double perovskite MgBa₂TeO₆ was studied in PBEsol (remark: doubtful), where its average nearest-neighbor distance equals 2.145 angstrom and its average nearest-neighbor distance at the 6-coordinate Te site equals 1.945 angstrom.
Within r²SCAN+D3(BJ), Se in C2/m is found to have a mean atomic volume of 29 Å3/atom. As measured, Se (P21/c) has a volume of 30.13 Å³/atom (diffraction).
Within PET-OMAD-S (machine-learned potential), InGaBi2 in P-4m2 (remark: metallic, and in good metals electrons carry most of the heat; the lattice part leaves out scattering by electrons, so may be too high) is found to have a direction-averaged lattice contribution to the thermal conductivity at room temperature of 4.122 W m-1 K-1, a lattice thermal conductivity perpendicular to the c axis at room temperature of 3.974 W m-1 K-1, a c-axis lattice thermal conductivity at room temperature of 4.419 W m-1 K-1 and an average lattice thermal conductivity of the isotopically pure crystal at room temperature of 4.127 W m-1 K-1.
Within HSE06, CsRb2NbSe3Te in Cm is found to have a theoretical Eg (direct) of 2.626 eV.
Within PBEsol, Sn₂GaCuBa in I4mm is found to have a ρλ figure of merit for basal-plane transport of 13.69 10⁻¹⁶ Ω m², a ρ0 × λ (∥ c) of 28.14 10⁻¹⁶ Ω m², a Poisson's ratio (Hill) of 0.251, a longitudinal sound velocity vl (polycrystalline) of 3.853 km/s, a polycrystalline shear wave velocity of 2.221 km/s and a Debye temperature derived from elastic moduli of 254.8 K.
Within PET-OMAD-S (machine-learned potential), schiavinatoite (BNbO₄) is found to have a bulk modulus K of 259 GPa.
Within PBEsol, CuCaSi₃ in I4mm (in the CaPtSi₃ lattice) is found to have a density of states N(E) averaged over approximately EF ± 0.2 eV of 0.210 states/eV per atom, a Drude ħω_p (rms average over x, y and z) of 5.582 eV, an in-plane Drude plasma frequency of 6.572 eV, a ħω_p,c of 2.660 eV, a ρ × λ (directional average) of 17.27 10⁻¹⁶ Ω m² and a ρλ figure of merit for basal-plane transport of 12.94 10⁻¹⁶ Ω m².
Within HSE06, PtSr₂O₄ in Cmmm is found to have an E_form of -1.9 eV/atom.
Within LDA, SbSeO in I4/mmm is found to have a frequency of the lowest Γ-point optical mode (negative values denote imaginary frequencies) of 21.56 cm⁻¹.
Within r²SCAN+SOC, BaAu in P63/mmc is found to have a theoretical VBM–CBM gap of 0.0 eV.
Within N12, MgAs2O6 in C2/m is found to have a conduction-band effective mass of 0.48 m0.
Ga₂AlAg₃S₆ in P31m was studied in PET-OMat-S (machine-learned potential), where its highest phonon frequency at q = 0 for the cell used in the calculation equals 371.9 cm⁻¹ and its ΔH_mix relative to AgAlS₂ (P3m1) and AgGaS₂ (P3m1) equals 0.657 meV per atom.